With revPBE, we obtain for rhombohedral FeBiS₃ (space group R3m) (under 2 GPa pressure) (remark: doubtful) a net moment of 0.54 μB/atom.
With DFT-r2SCAN, we obtain for λ-MnO₂ a net moment of 1.00 μB/atom.
With DFT-PBE, we obtain for orthorhombic Co₃Ir (space group Cmc2₁) (ε_biax = +1.6% in the (001) plane) a net moment of 1.36 μB/atom.
Calculations on monoclinic PtCo₂Fe (space group P2/m) (sheared by +3.38% between the [010] and [100] axes) with revPBE yield a net moment of 1.61 μB/atom.
Calculations on orthorhombic FeMnLi₂F₇ (space group Imm2) with PBE+U yield a net moment of 0.00 μB/atom.
With DFT-PBEsol, we obtain for tetragonal Pb₂Al₂MnRe (space group P4̄m2) a net moment of 0.46 μB/atom.
With r2SCAN+rVV10, we obtain for cubic PdMn₃ (space group Pm3̄m) (remark: not the ground state) a net moment of 2.42 μB/atom.
Calculations on hexagonal TiY₃O₆ (space group P6̄2m) (ε_biax = +0.75% in the (0001) plane) with DFT-r2SCAN yield a net moment of 0.08 μB/atom.
With WC, we obtain for orthorhombic NiPtCoCu (space group Pmmm) a net moment of 0.68 μB/atom.
With DFT-PBEsol, we obtain for cubic MnCo₂Ti (space group Fm3̄m) a net moment of 1.21 μB/atom.
Calculations on cubic Co₃O₄ with DFT-r2SCAN yield a net moment of 0.95 μB/atom.
Calculations on monoclinic CrInBr₃ (space group P2₁/c) (ε_biax = -1.5% in the (001) plane) with DFT (LDA) yield a net moment of 0.80 μB/atom.
Calculations on tetragonal NbVO₄ (space group I4̄m2) (spin-polarized, FM) with DFT-r2SCAN yield a net moment of 0.33 μB/atom.
With DFT-PBEsol, we obtain for NiY2O4 (space group I4/mmm) a net moment of 0.07 μB/atom.
With DFT (LDA), we obtain for cubic PdNi₃ (space group Fm3̄m) (under 2 GPa pressure) a net moment of 0.44 μB/atom. Experiment gives Ni0.75Pd0.25 (alloy, Fm-3m) at ambient pressure a saturation moment per atom of 0.59 μB.
With PBEsol+U, we obtain for CrFeO3 (space group R3c) a net moment of 0.00 μB/atom.
With DFT-r2SCAN, we obtain for stannite-type SnFeCu₂Se₄ a net moment of 0.00 μB/atom.
Calculations on tetragonal FeCo₂CSn (space group P4/mmm) (sheared by +3.38% between the [001] and [110] axes) with DFT (LDA) yield a net moment of 0.00 μB/atom.
With HSEsol, we obtain for trigonal LuScCe₂O₆ (space group P3m1) a net moment of 0.20 μB/atom.
With DFT (LDA), we obtain for Cd4MnS5 (space group R3m) (-1% biaxial strain in the (0001) plane) a net moment of 0.50 μB/atom.
Calculations on an ultrathin sheet of ordered CrI₀.₅Br₂.₅ (in-plane εxx = εyy = -1%) with DFT-PBEsol yield a net moment of 0.75 μB/atom.
With DFT-r2SCAN, we obtain for monoclinic VNbSe₅ (space group Cm) a net moment of 0.13 μB/atom.
With BLYP, we obtain for orthorhombic MnZr₃Hf₄ (space group Pmm2) a net moment of 0.42 μB/atom.
With DFT-r2SCAN, we obtain for tetragonal FeAuF₄ (space group I4/mcm) a net moment of 0.00 μB/atom.
With PW91, we obtain for C15 Mn₂Zr a net moment of 0.46 μB/atom.
Calculations on tetragonal ordered FeSe₀.₅Te₀.₅ (space group P4mm) with DFT (LDA) yield a net moment of 1.05 μB/atom.
Calculations on Fe3Co5 (space group Pmm2) with DFT-PBEsol (remark: doubtful) yield a net moment of 0.83 μB/atom.
With DFT-PBE, we obtain for tetragonal AlRu₆Mn (space group P4/mmm) (with the lattice vectors of MnNi₆Al) a net moment of 0.10 μB/atom.
With DFT-PBEsol, we obtain for tetrataenite (FeNi) (ε_biax = -3% in the (001) plane) a net moment of 1.50 μB/atom. As measured, unstrained FeNi (alloy, Fm-3m) has a saturation moment per atom of 1.64 μB (magnetic induction).
With TASK, we obtain for shandite-type Sn₂Co₃S₂ a net moment of 0.48 μB/atom. Measurements on it find a saturation moment per atom of 0.1412 μB (single crystal, 50 K, saturation magnetisation from M-H loop).
With DFT-PBEsol, we obtain for WTi2VO8 (space group C222) (+2.4% uniaxial strain along [010]) a net moment of 0.21 μB/atom.
Calculations on CaCu5-type Co₅Y (ε_biax = -0.5% in the (0001) plane) with DFT-PBEsol yield a net moment of 1.13 μB/atom. Measurements on unstrained Co5Y (P6/mmm) find a saturation moment per atom of 1.383 μB (low-temperature magnetization).